{"formula": "LiMg2Sn", "sg": "Fm-3m", "xc": "r2SCAN meta-GGA", "E_form [eV/atom]": -0.15}
{"formula": "LiNiH", "sg": "P4/mmm", "xc": "r2SCAN meta-GGA", "E_form [eV/atom]": -0.10}
{"formula": "Hg(SCN)2", "sg": "C2/m", "xc": "r2SCAN+rVV10", "remark": "without LO-TO splitting", "top zone-centre optical mode [cm⁻¹]": 2133, "experimental value": "highest zone-centre phonon 2112 cm⁻¹ (Raman spectroscopy)"}
{"formula": "NaPb2NdS4", "sg": "P4/mmm", "xc": "r2SCAN+rVV10", "remark": "4f moments left out", "magnetic moment [μB/atom]": 0.00}
{"formula": "Cu2SiSe3", "sg": "Cc", "xc": "r2SCAN+rVV10", "E_form [eV/atom]": -0.34}
{"formula": "CuSi6P3", "sg": "Imm2", "xc": "r2SCAN meta-GGA", "E_form [eV/atom]": -0.14}
{"formula": "lutetium ruthenium carbide (LuRuC)", "sg": "P4₂/mmc", "xc": "r2SCAN+rVV10", "remark": "the magnetic order is undecided", "maximum atomic magnetic moment μ_max [μ_B]": 0.12, "spontaneous magnetization [T]": 0.04, "absolute DOS spin polarization at EF [%]": 7, "ferromagnetic stabilization energy relative to the lowest competing magnetic order [meV per magnetic atom]": 2}
{"formula": "MgAgSb", "sg": "F-43m", "xc": "r2SCAN meta-GGA", "E_form [eV/atom]": -0.25}
{"formula": "niobium technetium germanide (NbTc₂Ge)", "sg": "P6₃/mmc", "xc": "r2SCAN meta-GGA", "mean atomic volume [Å³/atom]": 16.1}
{"formula": "sodium silver yttrium sulfide (NaAgY₂S₄)", "sg": "R-3m", "xc": "r2SCAN meta-GGA", "electron density-of-states effective mass [m₀]": 2.172, "m*e along the lightest axis [m₀]": 0.671, "electron effective mass in the heaviest direction [m₀]": 2.069, "interband spacing to the next-higher band at the electron band edge [eV]": 0.31, "valence-band DOS effective mass [m₀]": 5.401, "hole effective mass in the lightest direction [m₀]": 1.22}
{"formula": "ZnAl₂SiP₄", "sg": "Pmc2₁", "xc": "r2SCAN+rVV10", "magnetic moment [μB/atom]": 0.00}
{"formula": "lithium lead bismuth oxide (LiPb₃BiO₅)", "sg": "Cm", "xc": "r2SCAN, on the structure from HSE06", "optical relative permittivity at the r²SCAN level": 4.36}
{"formula": "Hf₇O₁₀F₈", "sg": "P2₁/m", "xc": "HSE06 hybrid DFT", "mean atomic volume [Å³/atom]": 13.5}
{"formula": "MgV₂CN₂", "sg": "P-3m1", "xc": "DFT (PBEsol)", "mean linear thermal expansion coefficient at 300 K (full QHA, PBEsol) [ppm/°C]": 9.8, "PBEsol thermal expansion mode cancellation ratio −α_neg/α_pos at 300 K [%]": 0.0}
{"formula": "ScAl₃O₃N₂", "sg": "P6₃/mmc", "xc": "r2SCAN meta-GGA", "density [g/cc]": 3.59, "decomposition energy (negative if stable) [meV/atom]": 48, "atomization energy per atom [eV/atom]": 6.32}
{"formula": "MgAl2Se4", "sg": "R-3m", "xc": "r2SCAN+rVV10", "mean atomic volume [Å³/atom]": 23.9}